Calculated properties

crystal & symmetry & case & theory & remark & result & observed \\
\hline
zinc-blende SnC & - & - & PET-MAD-S 1.6 (machine-learned potential) & - & mean atomic volume 16.1 A^3/atom & - \\
Hf2SnS6 & - & sheet, on the lattice of Hf2TiS6 & PBEsol & - & IP 6.24 eV & - \\
PbGeO$_{2}$ & P4/nmm & - & PBEsol & - & computed min. direct gap 1.468 eV & - \\
Ni & - & - & PBEsol & - & density of electronic states g(E) within roughly 0.2 eV on either side of the Fermi level 1.620 states/eV per atom; Fermi velocity averaged over the Fermi surface 2.961 10⁵ m/s; electron spin polarization in an energy window around E$_{F}$ -79.58 %; maximum atom-resolved spin moment 0.708 Bohr magnetons & ordered moment = 0.62 μB (for Ni, neutron scattering) \\
Tl$_{3}$SbS$_{3}$ & R3m & - & B3PW91 & - & computed band gap 2.56 eV & band gap = 1.8 eV \\
Cs$_{2}$AgAsCl$_{6}$ & P4/mmm & at 6 gigapascals & PBE & doubtful & density of electronic states g(E) within roughly 0.2 eV on either side of the Fermi level 0.118 states/eV per atom & - \\
pyrochlore In$_{2}$Mn$_{2}$O$_{7}$ & - & non-spin-polarized & PBEsol & - & energy relative to the FM-initialized state 1203 meV per Mn atom & - \\
Ta$_{4}$CoNi$_{3}$Si$_{4}$ & Pm & - & MACE-MPA-0 (machine-learned potential) & - & lowest zone-center optical phonon frequency (negative if imaginary) 86.41 cm^-1 & - \\
RuWO$_{5}$ & I4mm & at 1.5 gigapascals & PBEsol & - & computed band gap 0.00 eV & - \\
SnSi4C5 & I-4m2 & +1.5% biaxial strain in the (100) plane, other dimensions held & LDA & - & effective mass of electrons 0.30 m₀ & - \\
CuScSi$_{2}$O$_{6}$ & C2/c & - & MACE-MPA-0 (machine-learned potential) & - & E$_{form}$ -2.70 eV/atom & - \\
Hf2SnSiO8 & I-4m2 & - & PBE & - & E$_{form}$ -2.75 eV/atom & - \\
Fe$_{2}$In & Cmmm & - & PBEsol & not the ground state & E$_{form}$ 0.26 eV/atom & - \\
BiSbTe$_{3}$ & - & atomically thin sheet, -1.5% in-plane biaxial strain & PBE+D3(BJ) & - & hole eff. mass (directional harmonic avg.) 0.237 m₀ & - \\
LaNi$_{2}$B$_{2}$C & I4/mmm & - & RPBE & doubtful & density of electronic states g(E) within roughly 0.2 eV on either side of the Fermi level 0.371 states/eV per atom & - \\
Ba$_{2}$SnTiO$_{6}$ & P4/mmm & sheared by +1.5% between the [100] and [001] axes & PET-OMat-S (machine-learned potential) & - & energy difference ΔE with respect to the unstrained lattice 0.995 meV atom⁻¹; shear stress 1.516 GPa & - \\
Fe$_{3}$CoB$_{4}$ & Pm & - & PBEsol & - & magnetic moment 0.41 μB/atom & - \\
ScGa$_{3}$O$_{6}$ & Cm & +1.6% (001) biaxial strain & PET-OMat-S (machine-learned potential) & - & mean atomic volume 11.8 A^3/atom & - \\
Si$_{5}$C & I-4m2 & uniaxial strain ∥ [001]: +2%, transverse dimensions constant & GFN1-xTB (tight binding) & - & density of electronic states g(E) within roughly 0.2 eV on either side of the Fermi level 0.071 states/eV per atom; energy difference ΔE with respect to the unstrained lattice 3.590 meV atom⁻¹; uniaxial stress (tension positive) 3.199 GPa & - \\
ZnCdGa$_{4}$O$_{8}$ & F-43m & at 7.5 gigapascals & PBEsol & - & mean atomic volume 10.6 A^3/atom & - \\
WC-type MoP & - & - & PET-OMAD-S (machine-learned potential) & - & mean atomic volume 14.1 A^3/atom & volume = 14.35 Å³/atom (diffraction) \\
In6AlAs5Sb2 & Cm & - & PET-OMat-S (machine-learned potential) & - & E$_{form}$ -0.21 eV/atom & - \\
TaMo$_{3}$As$_{4}$ & P-6m2 & [0001] axis strained uniaxially by +2% & PBE & - & density of electronic states g(E) within roughly 0.2 eV on either side of the Fermi level 0.404 states/eV per atom; energy difference ΔE with respect to the unstrained lattice 5.074 meV atom⁻¹; uniaxial stress (tension positive) 4.905 GPa & - \\
fluorite-type PtGa2 & Fm-3m & - & rev-vdW-DF2 & - & density of electronic states g(E) within roughly 0.2 eV on either side of the Fermi level 0.434 states/eV per atom; Fermi velocity averaged over the Fermi surface 9.431 10⁵ m/s & - \\
HfZr & P-6m2 & at 4.5 gigapascals & LDA & - & density of electronic states g(E) within roughly 0.2 eV on either side of the Fermi level 0.931 states/eV per atom & - \\
Li$_{2}$MnO$_{2}$F & Cc & -1% (001) biaxial strain & PBEsol & - & magnetic moment 0.67 μB/atom & - \\
Ba4PbSn5O15 & P4/mmm & - & PBE & - & E$_{form}$ -1.96 eV/atom & - \\
rutile GeO$_{2}$ & - & at 15 gigapascals & PBEsol & without LO-TO splitting & highest Γ-point phonon frequency 892 cm^-1 & GeO2 (rutile, P42/mnm) at ambient pressure: highest zone-centre phonon = 870 cm⁻¹ (B2g Raman) \\
In$_{2}$SbI & P6$_{3}$mc & +2% (0001) biaxial strain & PET-OMat-S+D3(BJ) (machine-learned potential) & - & mean atomic volume 41.2 A^3/atom & - \\
GeAsSbSe4 & R3m & - & PBE+D3(BJ) & - & mean atomic volume 22.7 A^3/atom & - \\
WTiS$_{3}$Se & P3m1 & - & PET-OMAD-S (machine-learned potential) & doubtful: it includes the strain energy of another functional's geometry & E$_{form}$ -0.91 eV/atom & - \\
SnGe3 & P-3m1 & +4.5% biaxial strain in the (0001) plane & PBEsol & - & mean atomic volume 27.6 A^3/atom & - \\